DFT results

Calculations on Bi substituting for Si in Hf5Si3 (P63/mcm) (1 in 12) with hybrid DFT (HSE06) yield a density of states within about 0.4 eV of the Fermi level of 0.390 states/eV per atom.
Calculations on the (101) surface of Hf3Fe2In (P4/mmm) (11.7 Å film) with r2SCAN+rVV10 yield a surface energy of 2.40 J/m2.
With r2SCAN+D3(BJ), we obtain for a freestanding sheet of Nb2CSSe (P3m1, trigonal) (2L) a density of states within about 0.2 eV of the Fermi level of 0.232 states/eV per atom.
With hybrid DFT (HSE06), we obtain for the (100) surface of Sc5In2Al (I4/mmm, tetragonal) (t_film = 6.7 Å) a calculated band gap of 0.00 eV.
Calculations on the (100) surface of K2PtSb2 (Cmcm) (13.8 Å film) with HISS yield an ionization potential of 3.58 eV.
Calculations on the (100) surface of ScNiAlN (P4/nmm) (8.3 Å film) with r2SCAN+rVV10 yield a work function of 3.69 eV.
Calculations on Cs(Ba) (6-fold site) in β-dibarium titanate (1-in-8 replacement) with PBEsol+U yield a net spin moment of the cell of 1 μB and a largest spin moment on one atom of 0.463 μB.
With hybrid DFT (HSE06), we obtain for Cu2MnGeS4 (I-42m) a calculated widest gap near the Fermi level of 1.607 eV, a calculated gap between filled and empty levels of 1.607 eV and a largest spin moment on one atom of 4.433 μB. Experiment gives Cu2MnGeS4 (orthorhombic wurtz-stannite, Pmn21) a band gap of 2.21 eV (powder, diffuse reflectance UV-vis-NIR). Experiment gives Cu2MnGeS4 (Pmn21) an ordered moment of 4.3 μB (for Mn, neutron diffraction).
Calculations on Hf(Ca) in CaCuPtGe2 (I-4m2, tetragonal) (1-in-5 replacement) with mBEEF (remark: doubtful: it includes the strain energy of another functional's geometry) yield a substitution energy of 1.38 eV.
With hybrid DFT (HSE06), we obtain for the (100) surface of LaCu2P2 (I4/mmm, tetragonal) (t_film = 11.6 Å) a work function of 4.03 eV.
Calculations on the (001) surface of aragonite calcium carbonate (t_film = 15.9 Å) with DFT-PBEsol yield a surface energy of 0.64 J/m2. In the lab, CaCO3 (R-3c) shows a surface energy of 0.23 J/m² (single crystal, 298 K).
Calculations on a (001)-oriented film of CsF2 (approximately 11 Å thick) with v2-sregTM (remark: doubtful: the average over energy may be far from the value at the Fermi level itself, and can even change the other way) yield a density of states within about 0.2 eV of the Fermi level of 0.964 states/eV per atom.